First-principles data

We ran MVS on LaNiO3 (space group R-3c) and found that its density of states N(E) averaged over approximately EF ± 0.2 eV is 0.387 states/eV per atom. We ran GGA-PBEsol on Y3Ir (space group Cmcm) (at 8 GPa) and found that its computed band gap is 0.00 eV. Experiment gives Y3Ir (Pnma) at ambient pressure a band gap of 0 eV (metallic, no gap). We ran PBEsol+U on hexagonal YZnSn (space group P6₃/mmc) and found that its density of states N(E) averaged over approximately EF ± 0.2 eV is 0.452 states/eV per atom. We ran r²SCAN on cubic CsHg (space group Pm3̄m) and found that its compression modulus is 8 GPa.